Simulation summary

Ba3InAsP2 (Cmce) by DFT (r2SCAN) => formation energy -1.15 eV atom⁻¹
Ni2Te3O8 (C2/c) by DFT (r2SCAN) => G 39 GPa, elastic modulus (E) 95 GPa
Li2BC9 (Amm2) by DFT (r2SCAN) => net magnetization 0.00 μB per atom
AlB3O6 (P63/m) by PBE0 => volume per atom 10.7 Å³ per atom
MgIn2SiP4 (I-42m) by DFT (r2SCAN) => G 36 GPa, elastic modulus (E) 94 GPa
MnCr2O4 (Fd-3m), temperature: 300, grain: 20 by Boltzmann equation in the hybrid HSE06 (remark: without scattering by spins) => average κ_L at 300 K (HSE06, BTE) 37.05 W m⁻¹ K⁻¹, HSE06-BTE phonon thermal conductivity at 300 K, minimised over all directions 37.05 W m⁻¹ K⁻¹, κ_ph anisotropy ratio (max/min, 300 K, HSE06-BTE) 1.00, isotropically averaged κ_ph for 20 nm grains at 300 K at the HSE06 level 8.2 W m⁻¹ K⁻¹
Co4Mn19S14 (P-4m2), gap: HSE06, wavelength: 193, period: 100, width: 30, height: 150 by Meep, on r2SCAN => extinction ratio of the wire grid at 193 nm 29.7 dB, optical transmission through the wire-grid polarizer (WGP) at 193 nm 29 %
Sc2Tc3Ru (P6_3/mmc) by DFT (r2SCAN) => volume per atom 16.6 Å³ per atom
CsReO4 (P2_13) by PBE0 => net magnetization 0.00 μB per atom
MgAl14O18(NO3)2(OH)6 (R-3) by r2SCAN+rVV10 => volume per atom 8.7 Å³ per atom
CdP2 (Pna21) by DFT (r2SCAN) => volume per atom 23.4 Å³ per atom [experimental value: volume 23.07 Å³/atom (diffraction)]
Nb2RuS6 (Cm) by DFT (r2SCAN) => mass per unit volume 4.49 g/cm3, signed distance to the hull of all other phases (positive above) -36 meV atom⁻¹, cohesion energy 5.18 eV atom⁻¹
NaLiCaPd2 (Pnma) by DFT (r2SCAN) => formation energy -0.30 eV atom⁻¹
HfSnO4 (Pmc2_1) by PBE0 (remark: without LO-TO splitting) => maximum zone-center phonon frequency (no LO-TO splitting) 775 cm-1
BaLa3LuSi3O13 (P6_3) by DFT (r2SCAN) => mass per unit volume 5.81 g/cm3, signed distance to the hull of all other phases (positive above) 6 meV atom⁻¹, cohesion energy 6.82 eV atom⁻¹
In3SnO6 (R-3) by DFT (r2SCAN) => unscreened plasma frequency ω_p from the r²SCAN functional 3.54 eV, electrical resistivity of a square nanowire 8 nm wide at 300 K (r2SCAN) 56.6 uOhm cm, ρ_ph(77 K) from Ziman's resistivity formula 0.86 uOhm cm, τ_Drude (300 K, r2SCAN) 23.1 fs, temperature coefficient of the phonon-limited resistivity at 300 K in r2SCAN 0.478 % per K, resistivity anisotropy ρ_max/ρ_min (r2SCAN) 1.02
Sr7Pb2Be6Ti8O31 (P2) by at 0 K, r2SCAN => maximum clamped Pockels coefficient r^S 58.42 pm/V, constant-strain EO figure of merit n³r in the most favorable direction 697.1 pm/V, maximum ratio of clamped n³r to the dielectric constant in the field direction 6.32 pm/V
KBaHfWO6 (F-43m) by r2SCAN+rVV10, from the Fermi surface => mean plasma frequency 3.53 eV
Zn2Ga10SiAs2Te13 (P1) by DFT (r2SCAN) => volume per atom 30.0 Å³ per atom
PdBr2 (Pnnm), temperature: 600, bands: hse06, carriers: electrons, doping: 19 by phonons at Γ and the response to a field (r2SCAN) => static dielectric constant used in AMSET 7.2, effective POP energy 12 meV
HfGeBr4Cl2 (Cm), (130) surface by DFT (r2SCAN) => surface energy per unit area 0.02 J m-2
TiRu2O6 (P2_1/c) by DFT (r2SCAN) => formation energy -1.87 eV atom⁻¹
Sm2VO5 (Pnma), temperature: 300 by Boltzmann equation in r2SCAN+U => mean fractional phonon linewidth ⟨Γ/ω⟩ at T = 300 K from r²SCAN+U 1.8 %, wave-like tunneling fraction of the lattice thermal conductivity at 300 K from the Boltzmann transport equation with r2SCAN+U 6.01 %
zinc-blende CdSe (F-43m), wavelength: 630, thickness: 500, diameter: 5, bias: 0, gap: HSE06, bands: semilocal by HSE06, with r2SCAN's spin-orbit correction => calculated energy gap of the photodiode's absorbing layer 1.36 eV